Computed values

r2SCAN meta-GGA run on VCr2Sn (Fm-3m) (remark: doubtful) finished: magnetic moment = 0.75 μB/atom
DFT (PBEsol) run on Heusler ZrCu₂Al finished: ΔEf = -0.38 eV/atom
DFT (PBE) run on aluminum nitride (AlN), +1% uniaxial strain along [0001] finished: cell parameter a = 3.123 Å, cell length c = 5.067 Å, calculated density = 3.181 g/cm^3, mean nearest-neighbour (NN) spacing = 1.904 Å, shortest bond length from Al to its first coordination sphere = 1.904 Å, longest Al–neighbour distance in the first coordination sphere = 1.923 Å [expt.: unstrained AlN (wurtzite, P63mc): a = 3.111, c = 4.979 Å, density 3.25 g/cm³ (300 K)]
LAK run on Au₂P₃ (C2/m), +1.6% uniaxial strain along [010] finished: average volume per atom = 20.4 Å3/atom [expt.: unstrained Au2P3 (C2/m): volume 18.77 Å³/atom (diffraction)]
DFT (PBEsol) run on VWN2 (Amm2), -1.5% uniaxial strain along [001] finished: electronic density of states near the Fermi level (within about 0.2 eV) = 0.469 states/eV per atom, E_strain = 4.391 meV/atom, σ (uniaxial, tension positive) = -9.838 GPa
PBE+D3 run on rock-salt sodium bromide finished: average electron effective mass = 0.32 m0
DFT-LDA run on paraelectric LiNbO3 (R-3c), +3% biaxial strain in the (0001) plane, other dimensions held finished: E_strain = 18.83 meV/atom, average in-plane normal stress (+ tensile, − compressive) = 9.509 GPa
PET-MAD-S 1.6 (machine-learned potential) run on RhPd (R-3m), +0.75% biaxial strain in the (0001) plane finished: average volume per atom = 14.5 Å3/atom
vdW-DF2 run on TaWMo2Te8 (P3m1) finished: theoretical E_gap = 0.00 eV
DFT (PBEsol) run on sodium antimonide (Na₃Sb) (Fm3̄m), on the lattice of Na3As finished: mean nearest-neighbour (NN) spacing = 3.071 Å, average of the 8 shortest interatomic distances from the Sb site = 3.071 Å
SevenNet-0+D3(BJ) (machine-learned potential) run on Sc₂GaAlO₆ (R3) finished: bulk elastic modulus = 186 GPa
DFT (PBEsol) run on defect chalcopyrite zinc gallium telluride (I4̄) (remark: doubtful) finished: ε(0) = 13.7